Calculated properties

With PET-OMat-S (machine-learned potential), we obtain for V2NbTaN4 (Pm) (+0.75% uniaxial strain along [100]) a cell volume per atom of 9.9 A^3/atom.

With PET-OMat-S (machine-learned potential), we obtain for Ta5WC6 (C2/m) a min. optical phonon freq. at Γ (imag. as negative) of -72.08 cm^-1.

Calculations on Ge5HfN8 (I-4) with PET-OMat-S (machine-learned potential) yield a cell volume per atom of 12.4 A^3/atom.

Calculations on Zn2MgO3 (Cm) (+1.6% biaxial strain in the (001) plane) with LDA yield a distance from O to its farthest first-shell neighbor of 1.977 Å and a strain perpendicular to the (001) plane of -1.909 %.

With PET-MAD-S 1.6 (machine-learned potential), we obtain for 4H-Ag (started as P63/mmc) a cell volume per atom of 17.5 A^3/atom. In the lab, Ag (P63/mmc) shows a volume of 18.04 Å³/atom (diffraction).

Calculations on ZnAg (Pm-3m) (on the lattice of MnZn) with PBE yield an elastic constant C44 of 97.29 GPa and an isotropic Poisson ratio (VRH) of 0.397.

With PET-OMat-S+D3(BJ) (machine-learned potential), we obtain for PHF2 (P212121) (at 6 GPa) a cell volume per atom of 10.0 A^3/atom.

With TASK, we obtain for antifluorite Li2Te (at 0.5 GPa) a calculated direct band gap of 5.427 eV.